Calculated properties

1. MgSn$_{4}$GeO$_{6}$, sheet: GGA-PBEsol (remark: doubtful) valence band maximum below the vacuum level 5.31 eV
2. B$_{3}$NP$_{2}$ (space group Imm2), (100) surface, t$_{film}$ = 7.5 Å: r²SCAN valence band maximum below the vacuum level 5.82 eV
3. BiSb$_{3}$S$_{3}$Te$_{3}$, Se at the Te position (site 1 of 3) in a sheet, 1 in every 6 substituted: GGA-PBE (remark: doubtful) valence band maximum below the vacuum level 5.01 eV
4. boron nitride (space group P$\bar{6}$m2), sheet, 4-layer stack: PBE0 (remark: doubtful) valence band maximum below the vacuum level 7.02 eV
5. ZrTiO4 (space group Pc), (010) surface, 5.0 Å film: LDA valence band maximum below the vacuum level 8.05 eV
6. LiNbO2 (space group P63/mmc), (11-20) surface, 4.3 Å film: r²SCAN+D3(BJ)-ATM valence band maximum below the vacuum level 2.97 eV
7. orthorhombic tridymite (silicon(IV) oxide) (space group C222$_{1}$), (110) surface, t$_{film}$ = 13.2 Å: GGA-PBE valence band maximum below the vacuum level 6.53 eV; vs measured: SiO2 (amorphous): ionisation energy 9.4 eV
8. NbSeSBr₂ (space group No. 12), ultrathin sheet, 2 layers: r²SCAN+D3(BJ) valence band maximum below the vacuum level 5.72 eV
9. baddeleyite-type titanium(IV) oxide, (001) surface, t$_{film}$ = 5.0 Å: r²SCAN valence band maximum below the vacuum level 7.81 eV; vs measured: TiO2 (P42/mnm): ionisation energy 7.36 eV (single crystal, (001) face, photoelectron spectroscopy)
10. SnGeSeTe (space group Pm), sheet, layer count 1: LDA (remark: doubtful) valence band maximum below the vacuum level 4.95 eV
11. LiBiI$_{4}$ (space group Imma), (110) surface, t$_{film}$ = 9.4 Å: GGA-PBE valence band maximum below the vacuum level 6.24 eV
12. GaAl$_{2}$As$_{2}$Sb (space group P3m1), (11$\bar{2}$0) surface, t$_{film}$ = 8.3 Å: GGA-PBEsol valence band maximum below the vacuum level 5.03 eV
13. Li$_{9}$Bi$_{2}$Sb (space group Immm), (001) surface, t$_{film}$ = 7.0 Å: r²SCAN+D3(BJ) valence band maximum below the vacuum level 4.20 eV
14. Bi$_{4}$S$_{3}$Se$_{3}$ (space group C2/m), sheet, layer count 1: PBE+D3 valence band maximum below the vacuum level 6.18 eV
15. Hg$_{2}$GeO$_{4}$ (space group Fddd), sheet, 2-layer stack: optB88-vdW valence band maximum below the vacuum level 6.72 eV
16. CuNbO$_{3}$ (space group R$\bar{3}$c), (11$\bar{2}$0) surface, t$_{film}$ = 10.3 Å: rev-vdW-DF2 valence band maximum below the vacuum level 5.84 eV